Simulation summary

r²SCAN run on Sr₃ScInSb₄ (No. 31) finished: total magnetic moment per atom = 0.00 μ_B/atom
r²SCAN run on Ca₄Y₂Mn₃Al₉(100) surface (No. 12) finished: γ_surf = 1.15 J/m2
r²SCAN run on Be₄SiC₃ (No. 119) finished: G = 224 GPa, modulus of elasticity in tension = 494 GPa
GGA-PBEsol run on Co₂NiAl₂ (No. 107) finished: crystal density = 6.84 g/cc, formation energy ΔEcp relative to the most competing phases = 111 meV per atom, density of states at the Fermi level = 1.10 per eV per atom
r²SCAN run on CrGe₄ (No. 229) finished: maximum on-site magnetic moment = 2.39 μB, volume magnetization μ0M = 0.00 T, modulus of the electron spin polarization P(EF) = 0.00 %, lowest energy among non-FM spin configurations, referenced to FM = -21 meV per magnetic atom
r²SCAN run on SrSn2Se5 (P-1) finished: calculated direct band gap = 1.11 eV
HSE06 run on MnGeO₄ (No. 109) finished: calculated direct band gap = 2.82 eV, bandgap calculated with spin–orbit coupling (SOC) = 2.45 eV
r2SCAN+rVV10 run on CuHgPCl (No. 12) finished: heat of formation = -0.39 eV atom⁻¹
r2SCAN+rVV10 run on ZnInAlAs₂Te (No. 8) finished: G = 31 GPa, modulus of elasticity in tension = 80 GPa
r2SCAN+rVV10 run on LiInI₄(11-3) surface (No. 14) finished: γ_surf = 0.15 J/m2
r²SCAN run on Sc₃SiB₄ (No. 187) finished: total magnetic moment per atom = 0.00 μ_B/atom
r2SCAN+U run on MnFe6(PO4)8 (P1) finished: heat of formation = -2.08 eV atom⁻¹
r²SCAN run on Cd₆BeNiCr₁₆S₃₂(101) surface (No. 8) (remark: may be polar) finished: γ_surf = 0.95 J/m2
r2SCAN+rVV10 run on ZnFeAuSe₃ (No. 4) finished: heat of formation = -0.39 eV atom⁻¹
r²SCAN run on NiZrWN4 (P-1) finished: total magnetic moment per atom = 0.00 μ_B/atom
r²SCAN run on Ca₂TaWO₆ (No. 14) finished: maximum on-site magnetic moment = 1.20 μB, volume magnetization μ0M = 0.00 T, lowest energy among non-FM spin configurations, referenced to FM = -88 meV per magnetic atom
r2SCAN+rVV10 run on SiB₂O₅ (No. 40) finished: total magnetic moment per atom = 0.00 μ_B/atom
r2SCAN+rVV10 run on GaSi2Sb (Cc) finished: total magnetic moment per atom = 0.00 μ_B/atom
r2SCAN+rVV10 run on Al₄As₂Se₃ (No. 7) finished: calculated band gap = 1.79 eV
r2SCAN+rVV10 run on KCoAs (No. 129) finished: calculated band gap = 0.00 eV
r²SCAN run on ZnGa₂SiO₆ (No. 14) finished: mean atomic volume = 10.2 Å3/atom
HSEsol run on RbAuCl3 (I4/mmm) finished: calculated direct band gap = 1.37 eV, bandgap calculated with spin–orbit coupling (SOC) = 1.30 eV, crystal density = 4.47 g/cc, formation energy ΔEcp relative to the most competing phases = 16 meV per atom
r²SCAN run on Zn₃InGaN₄ (No. 36) finished: crystal density = 6.49 g/cc, formation energy ΔEcp relative to the most competing phases = 37 meV per atom, crystal binding energy relative to isolated atoms = 3.35 eV atom⁻¹, density of states at the Fermi level = 0.00 per eV per atom
the RPA on formation and cohesion (on r2SCAN's orbitals) run on β-Sn (I41/amd) finished: cohesive energy E_coh from ACFDT-RPA = 3.27 eV atom⁻¹ [measured: cohesive energy 3.12 eV per atom (heats of formation)]
r2SCAN+rVV10 run on GaCl2F (Cmc21) finished: crystal density = 2.49 g/cc, formation energy ΔEcp relative to the most competing phases = 78 meV per atom, crystal binding energy relative to isolated atoms = 3.45 eV atom⁻¹
r²SCAN run on VCr₂Cu (No. 99) finished: heat of formation = 0.06 eV atom⁻¹
r²SCAN run on Al₂Ge₃N₄ (No. 11) finished: mean atomic volume = 13.1 Å3/atom
r2SCAN+rVV10 run on Mg2NiP2 (Pnma) finished: total magnetic moment per atom = 0.00 μ_B/atom
r²SCAN run on V₂P (No. 38) finished: total magnetic moment per atom = 0.00 μ_B/atom
r2SCAN+U+rVV10 run on mcconnellite (CuCrO₂) finished: mean atomic volume = 10.8 Å3/atom [measured: volume 10.91 Å³/atom (diffraction)]
r²SCAN run on SrNbWO6 (P4/mmm) finished: crystal density = 6.35 g/cc, formation energy ΔEcp relative to the most competing phases = 34 meV per atom, crystal binding energy relative to isolated atoms = 6.54 eV atom⁻¹, density of states at the Fermi level = 0.15 per eV per atom
r²SCAN run on KSb₃S₆ (No. 15) finished: total magnetic moment per atom = 0.00 μ_B/atom